Simulation summary

Compound, Space group, Case, Theory, Remark, E_f [eV atom⁻¹], experimental value
CdHgZn2Se3S, Pm, -, MACE-MPA-0+D3(BJ) (machine-learned potential), -, -0.52, -
4H-silicon carbide, -, -, MS2, doubtful: it includes the strain energy of another functional's geometry, -0.28, formation enthalpy -66.6 kJ/mol (4H)
Ga2NAs, P3m1, -, PET-OMAD-S (machine-learned potential), -, -0.11, -
PtRu3Ni2Si3, Amm2, -, GGA-PBEsol, -, -0.55, -
Cu2As, P4/nmm, -, GGA-PBE, -, 0.01, -
Ni4TiSiO8, F-43m, -, GGA-PBE, doubtful: it includes the strain energy of another functional's geometry, -1.60, -
Ti2NbCo4Al5, Pm, -, SevenNet-0 (machine-learned potential), -, -0.43, -
ordered Ge0.5Si0.5O2, C222_1, -, LAK, doubtful: it includes the strain energy of another functional's geometry, -2.40, -
ZrSn3C4, P-43m, -, GGA-PBE, -, 0.56, -
FeRu, P4/mmm, -, GGA-PBE, doubtful: it includes the strain energy of another functional's geometry, 0.24, -
ordered Ta0.5Nb0.5WSe1.5S2.5, Pm, -, PET-OMat-S (machine-learned potential), doubtful: it includes the strain energy of another functional's geometry, -0.82, -
La4HfZr2O12, R-3, -, GGA-PBEsol, -, -3.57, -
PbSiGe6, Amm2, -, GGA-PBEsol, -, 0.15, -
marcasite-type ruthenium ditelluride, -, -, PET-OMAD-S (machine-learned potential), -, -0.31, "RuTe2 (Pa-3): formation enthalpy -121.1 kJ/mol (powder, 298.15 K, Knudsen effusion mass spectrometry at 860-1030 K)"
InGaS2, P3m1, "sheet, 1 layer", PET-MAD-S 1.6+D3(BJ) (machine-learned potential), -, -0.71, -
NaNbSe2, P6_3/mmc, -, GGA-PBEsol, -, -1.04, -
TiGeSi, C2/c, -, PET-OMAD-S (machine-learned potential), -, -0.58, -
RuOCl2, Immm, -, PBE+D3(BJ), -, -0.82, -
Pb3Sn2Se3S2, Cm, -, LAK, doubtful: it includes the strain energy of another functional's geometry, -0.55, -
Pt2Mo-type VNi2, Immm, -, GGA-PBE, doubtful: it includes the strain energy of another functional's geometry, -0.23, -
SrAg4Au, P-6m2, -, PET-OMAD-S (machine-learned potential), -, -0.25, -
ordered Ge0.25Si0.75, Pmn2_1, -, r2SCAN meta-GGA, doubtful: it includes the strain energy of another functional's geometry, 0.01, -
YScIn2N4, Pmm2, -, GGA-PBEsol, -, -0.89, -
3R-tungsten disulphide, R3m, "2D slab, 1 monolayer", PBE+D3(BJ), -, -0.85, -